[TPSS] w-BN in P63mc: calculated energy gap = 5.29 eV [experiment: BN (phase not stated): band gap 6.4 eV (300 K, indirect)]
[GW (G0W0 from PBEsol)] P-AuBr, uniaxial strain ∥ [100]: +2%: calculated energy gap = 2.52 eV
[GW (G0W0 from PBE)] NaInO2 in R-3m, No. 166, +2.4% (0001) biaxial strain: calculated energy gap = 2.97 eV [experiment: unstrained NaInO2 (R-3m): band gap 3.9 eV (powder)]
[DFT-PBE] CsKGe2Cl6 in P4/mmm, on the lattice of CsRbGe2Cl6: calculated energy gap = 0.65 eV
[DFT (LDA)] Ca3MgO4 in P4/mmm, No. 123: calculated energy gap = 3.64 eV
[DFT-r2SCAN] Cr2Nb2C3Si in P3m1, No. 156: calculated energy gap = 0.00 eV
[HSE06@PBE] Cs2Pb2Cl3Br3 in P-4m2, No. 115: calculated energy gap = 2.62 eV [experiment: CsPbBr1.5Cl1.5 (alloy, Pnma): band gap 2.6 eV (diffuse reflectance)]
[HSE06@PBE] WSSe in R3m, No. 160: calculated energy gap = 1.25 eV [experiment: WSSe (R3m): optical gap 1.77 eV (film, 1 layer, 295 K, micro-photoluminescence peak)]
[DFT (LDA)] CaCu2O2 in I4_1/amd, No. 141, at the lattice parameters of SrCu2O2: calculated energy gap = 1.42 eV
[HSE06@PBE] ordered NaCl0.5I0.5 in Amm2, No. 38: calculated energy gap = 3.98 eV
[B3LYP] ScY2AlO6 in R3, No. 146: calculated energy gap = 6.70 eV
[HSE03] SrCaAsI in Pmm2, +0.5% biaxial strain in the (001) plane: calculated energy gap = 1.13 eV
[DFT-PBEsol] KLaSn2O6 in P4/mmm, +3% uniaxial strain along [001]: calculated energy gap = 1.27 eV
[B3LYP] In5AlP6 in P3m1, No. 156: calculated energy gap = 1.85 eV
[GW (G0W0 from PBE)] hexagonal diamond Si in P6_3/mmc, No. 194: calculated energy gap = 0.96 eV [experiment: band gap 1.2 eV (4-layer polytype, optical transmission)]
[DFT (LDA)] B2 AlRu, uniaxial strain ∥ [111]: -1%: calculated energy gap = 0.00 eV [experiment: unstrained AlRu (Pm-3m): band gap 0 eV (metallic, no gap)]